First-principles data

When CrN [I4/mmm, No. 139] (+2.4% (001) biaxial strain) is calculated with PW91, the net magnetization is 0.0 μB per atom. We ran GGA-PBEsol on InSc3N4 [C2/m, No. 12] and found that its average electron effective mass is 0.36 m₀. When W2GeSiO8 [Pmmm, No. 47] (+4.5% shear, axes [001] and [100]) is calculated with r²SCAN, the DOS within ~0.4 eV of E_F is 0.308 states/eV per atom. We ran GGA-PBEsol on Mo2WTa2 [Fmmm, No. 69] ([001] axis strained uniaxially by -0.8%) and found that its unit cell dimension a is 3.191 Å, its length of lattice vector b is 4.573 Å, its c lattice constant is 22.19 Å, its theoretical density is 15.14 g cm⁻³, its mean distance to the closest neighbouring atom is 2.712 Å and its shortest Mo–X distance (X in the first shell) is 2.656 Å. In experiments on SiC (P63mc), the electronic permittivity is 6.7 (6H, 300 K), the refractive index is 2.67 (α, 6H) and the size of the birefringence is 0.043 (6-layer polytype, at 589 nm, Thibault's sodium-light value). When 6H-SiC (initialized in form 2 of P63mc) is calculated with GGA-PBEsol, the lowest zone-center optical phonon frequency (negative if imaginary) is 139.5 cm^-1, the mean high-frequency relative permittivity is 7.167, the direction-averaged n(0) is 2.677 and the birefringence (n_e − n_o) is 0.048. When AlGaIn2O6 [R3, No. 146] ([1-100] axis strained uniaxially by -2.25%) is calculated with MACE-MPA-0 (machine-learned potential), the mean atomic volume is 11 Å3/atom. In experiments on HgS (F-43m), the volume is 25.05 Å³/atom (diffraction). We ran GGA-PBEsol on HgS [P63mc, No. 186] (initialized in form 2 of P63mc) and found that its mean atomic volume is 26 Å3/atom. As measured, PdMn (P4/mmm) has an ordered moment of 4.4 μB (for Mn, neutron diffraction). We ran GGA-PBEsol on CsCl-type PdMn (remark: doubtful: the cells may differ in a second way, such as a distortion that only some of them made, so their differences needn't come from the stated change) and found that its maximum spin magnetic moment on a single atom is 3.774 μB. We ran GW (G0W0@PBE) on InMgSe2I [P2/m, No. 10] and found that its calculated minimum direct band gap is 1.564 eV. In experiments on Na3SbSe4 (I-43m), the volume is 26.38 Å³/atom (diffraction). When cubic Na3SbSe4 [I-43m, No. 217] is calculated with SevenNet-0 (machine-learned potential), the mean atomic volume is 27 Å3/atom. When GeSi3O8 [C2] (+1% biaxial strain in the (001) plane) is calculated with HSE06@PBE, the calculated band gap E_g is 6.5 eV. We ran r²SCAN on CoVSi [F-43m, No. 216] (+1% (001) biaxial strain) (remark: doubtful) and found that its mean high-frequency relative permittivity is 24.68 and its direction-averaged n(0) is 4.968.